Formula & Symmetry & Case & Functional & Calculated bandgap energy [eV] & measured \\
\hline
C15 ZrZn2 & Fd-3m & at 2 GPa & DFT (r2SCAN) & 0.00 & ZrZn2 (cubic Laves, MgCu2 type, Fd-3m) at ambient pressure: band gap = 0 eV (a metal, no gap) \\
RuTiSr2O6 & I4/m & under biaxial strain of +0.8% in the (001) plane & DFT (PBE) & 0.00 & - \\
CuIn3 & P4/mmm & on the lattice of AgIn3 & DFT (PBE) & 0.00 & - \\
Sc3InN4 & Cmmm & - & GW (G0W0 from PBEsol) & 1.77 & - \\
ordered Sc0.5In0.5N & C2/m & under biaxial strain of +1.6% in the (001) plane & DFT (PBE) & 1.23 & - \\
CaMn2SbBi & P3m1 & +0.8% uniaxial strain along [11-20] & DFT (LDA) & 0.00 & - \\
SnGeSe2 & Pmc21 & -4.5% uniaxial strain along [100], other dimensions held & DFT (LDA) & 0.00 & - \\
ordered W0.5Mo0.5Se2 & P-6m2 & -2.25% [0001] uniaxial strain & GW (G0W0 from PBE) & 1.04 & W0.5Mo0.5Se2 (monolayer, P63/mmc): optical gap = 1.63 eV (monolayer, 12 K, photoluminescence) \\
NiPdCoMn & Pmmm & (100) plane strained biaxially by -3%, remaining dimensions unchanged & DFT (LDA) & 0.00 & - \\
ordered Ge0.625Si0.375 & P3m1 & under an applied pressure of 1 GPa & GFN1-xTB (tight binding) & 0.18 & - \\
Al2In4As5Sb & Cm & (100) plane strained biaxially by +2%, remaining dimensions unchanged & hybrid DFT (HSE06) & 0.69 & - \\
SbNbO4 & Cmmm & - & DFT (PBE) & 0.44 & SbNbO4 (Pna21): band gap = 3.1 eV (powder) \\